Computed values

Experiment gives SrAl4 (body-centred tetragonal, I4/mmm) a work function of 3.05 eV (film, (001) face, UPS secondary electron cutoff). With DFT-PBEsol, we obtain for the (100) surface of SrAl4 (I4/mmm) (6.6 Å film) a work function Φ of 3.94 eV.